Simulation summary

Cs12K3Au4 in Im-3m (pH: 7) was studied in a Pourbaix diagram (r2SCAN, with tabulated energies of ions and oxides), where its driving force to decompose in water at pH 7 and 1.23 V equals 3.16 eV per atom, its share of its atoms other than O and H that dissolve or leave as gas at pH 7 and 1.23 V equals 79 % and its volume of the solids with oxygen that it turns into at pH 7 and 1.23 V, over its own equals 0.0.

Within r2SCAN+rVV10, Ra2CoO3 in Immm is found to have a largest atomic moment of 2.33 μB, a magnetisation of 0.00 T and a lead of parallel spins over the best other order of -125 meV per magnetic atom.

Ag2InGaTe2Se2 in C2 was studied in HSE06 hybrid DFT, where its calculated least direct gap equals 1.11 eV.

A (010) slab of Mg3HgS4 in Pmn2_1 was studied in r2SCAN meta-GGA, where its surface energy equals 0.4 J/m².

α-Sn in Fd-3m was studied in r2SCAN+rVV10, where its magnetic moment equals 0.0 μB per atom.

BaHf(BO3)2 in R-3 was studied in r2SCAN meta-GGA, where its shear modulus equals 43 GPa and its Young's modulus equals 113 GPa.

A (10-17) slab of Bi3InS6 in R3m was studied in r2SCAN+rVV10, where its surface energy equals 0.5 J/m².

Within spin-polarised G0W0@r2SCAN (with PBEsol+U's spin-orbit coupling added), MgMo2O4 in Fd-3m (start: r²SCAN) is found to have a band gap by G0W0 from r2SCAN with spin-orbit coupling of 2.19 eV, a splitting of the conduction edge between the spins by G0W0 from r2SCAN with spin-orbit coupling of 0.00 eV and a margin from the conduction edge up to the lowest empty d level by G0W0 from r2SCAN with spin-orbit coupling of 0.00 eV.

Within r2SCAN+U+rVV10, La2MgNiO6 in R-3 is found to have a formation energy of -2.8 eV per atom.

A (103) slab of MgCdGe2P4 in I-4 was studied in r2SCAN+rVV10, where its surface energy equals 1.0 J/m².

When InP (F-43m) is measured, the surface energy is 0.86 J/m² ((110) face, fracture surface energy). Within r2SCAN+rVV10, a (11-20) slab of wurtzite InP is found to have a surface energy of 0.8 J/m².

CaIn2 in P6_3/mmc was studied in r2SCAN meta-GGA, where its density equals 5.53 g/cm³, its energy above competing phases equals -120 meV/atom, its cohesive energy equals 2.89 eV/atom and its states at Fermi level equals 0.13 per eV per atom.